Simulation summary

* orthorhombic Ni₅PtMn₂ [Cmmm, orthorhombic]: DFT-PBE net magnetization 1.15 μB/atom
* orthorhombic FeLi₃N₂ [Ibam, orthorhombic]: RPBE net magnetization 0.17 μB/atom
* orthorhombic NbCrO₄ [Cmmm, orthorhombic], uniaxial strain ε = +2.25% along [010]: DFT-PBE net magnetization 0.50 μB/atom
* trigonal Mn₂SrAs₂ [P3̄m1, trigonal], (0001) in-plane biaxial strain of -1%: DFT (LDA) (remark: not the ground state) net magnetization 0.82 μB/atom
* tetragonal Pd₂NdSi₂ [I4/mmm, tetragonal], (001) plane strained biaxially by +2.4%, remaining dimensions unchanged: DFT-r2SCAN net magnetization 0.67 μB/atom
* Ni2MnIn [Fm-3m], -2.4% biaxial strain in the (001) plane, other dimensions held: PW91 net magnetization 1.06 μB/atom [observed: unstrained Ni2MnIn (L21, Fm-3m): saturation moment per atom = 1.11 μB (spontaneous magnetisation at 4.2 or 5 K)]
* cubic Ni₈Co₁₅B₆ [Fm3̄m, cubic]: DFT-PBE net magnetization 0.75 μB/atom
* hexagonal FeMnGe₂ [P6/mmm, hexagonal], (0001) in-plane biaxial strain of -0.5%: DFT-PBE net magnetization 0.72 μB/atom
* MnFeNi6 [Cmmm]: DFT-PBE net magnetization 1.22 μB/atom
* VCl3, sheet, +2.4% biaxial strain in its plane: DFT-PBE net magnetization 0.50 μB/atom
* CaAgCoAs2 [I-4m2], -1% biaxial strain in the (001) plane: DFT-r2SCAN net magnetization 0.00 μB/atom
* hexagonal GaPtMn, spin-polarized, FM: DFT-PBE net magnetization 1.22 μB/atom [observed: GaPtMn (P63/mmc): net moment = 1.1 μB/atom (saturated by a field of about 0.5 T along c, from 2 to 50 K, by magnetometry, on a single crystal)]
* tetragonal NiCo₆Fe₂Si₃ [I4/mmm, tetragonal], uniaxial strain ε = +1% along [100]: vdW-DF-cx net magnetization 0.99 μB/atom
* orthorhombic NiPtFe₂ [Pmmm, orthorhombic]: DFT (LDA) net magnetization 1.53 μB/atom
* tetragonal GeV₂Te₄ [I4̄m2, tetragonal]: DFT-PBE net magnetization 0.57 μB/atom
* tetragonal NbTiO₄ [P4̄m2, tetragonal]: DFT-PBE net magnetization 0.16 μB/atom
* tetragonal Fe₂CeDySi₂ [P4mm, tetragonal], (001) in-plane biaxial strain of -0.5%: DFT-PBEsol net magnetization 0.80 μB/atom
* monoclinic Ni₄SrO₇ [C2/c, monoclinic]: PBE+U net magnetization 0.00 μB/atom
* orthorhombic NiPt₂Co [Pmmm, orthorhombic], (001) in-plane biaxial strain of -1.5%: DFT (LDA) net magnetization 0.73 μB/atom
* monoclinic MnSiN₂ [Cm, monoclinic], uniaxial strain ε = -1.5% along [001]: DFT-PBE net magnetization 0.00 μB/atom
* orthorhombic VO₂ [Pnma, orthorhombic]: DFT-PBEsol net magnetization 0.33 μB/atom
* V3PdHg8 [P4/mmm]: DFT-PBE net magnetization 0.78 μB/atom
* cubic ZrNiF₆ [Fm3̄m, cubic]: DFT-HSE06 net magnetization 0.25 μB/atom
* ZnNi3O4 [R-3m]: DFT-PBE net magnetization 0.00 μB/atom